Computed values

Compound  Space group  Case  Theory  Remark  Result  measured
hexagonal V2Rh3Ir3  P-6m2  -  PET-MAD-S 1.6 (machine-learned potential)  -  formation enthalpy -0.51 eV atom⁻¹  -
tetragonal Ti4WPd3  P4/mmm  -  WC  doubtful: it includes the strain energy of another functional's geometry  formation enthalpy -0.43 eV atom⁻¹  -
cubic KLiSO4  F-43m  -  PBEsol+D3(BJ)  -  formation enthalpy -1.96 eV atom⁻¹  -
Cr3WSb8  P422  -1.2% biaxial strain in the (110) plane  r²SCAN  -  strain perpendicular to the (110) plane 0.674 %  -
tetragonal HfZrGe  P4/nmm  -  HSEsol  -  mean atomic volume 19.4 Å^3/atom  -
trigonal TaSnSSe3  P3m1  -  r2SCAN+D3(BJ)  without LO-TO splitting  highest phonon wavenumber at q = 0 (without LO–TO splitting) 328 cm⁻¹  -
hexagonal NbIrZn  P-6m2  -  GGA-PBEsol  -  directionally averaged resistivity–mean free path product 8.996 10⁻¹⁶ Ω m²; basal-plane ρλ 10.65 10⁻¹⁶ Ω m²; ρ × λ parallel to the c axis 6.862 10⁻¹⁶ Ω m²; VRH Poisson's ratio 0.367; polycrystalline P-wave velocity 4.952 km/s; S-wave velocity of the polycrystalline material 2.272 km/s  -
orthorhombic Ag2HgPbS2Te2  Fmm2  -  rVV10  -  mean atomic volume 31.2 Å^3/atom  -
In3AlAs2Sb2  Cmm2  +1% uniaxial strain along [010], other dimensions held  CAM-B3LYP  -  theoretical band-gap energy 2.68 eV  -
cubic Sc2ZnAl  Fm-3m  -  r²SCAN  -  theoretical band-gap energy 0.00 eV  -
BeCN2  I-42d  at 12 GPa  GGA-PBEsol  -  lowest q = 0 optical phonon frequency ν_opt (minus sign if imaginary) 114.1 cm⁻¹; lattice thermal conductivity at room temperature, averaged over x, y and z 30.61 W/m-K; κL perpendicular to c at room temperature 23.88 W/m-K; c-axis component of the lattice thermal conductivity tensor at room temperature 44.07 W/m-K; directionally averaged lattice thermal conductivity at room temperature without isotope scattering 30.68 W/m-K  -
hexagonal TiTe  P-6m2  -  r²SCAN  -  mean atomic volume 21.3 Å^3/atom  TiTe (P63/mmc): volume 20.34 Å³/atom (diffraction)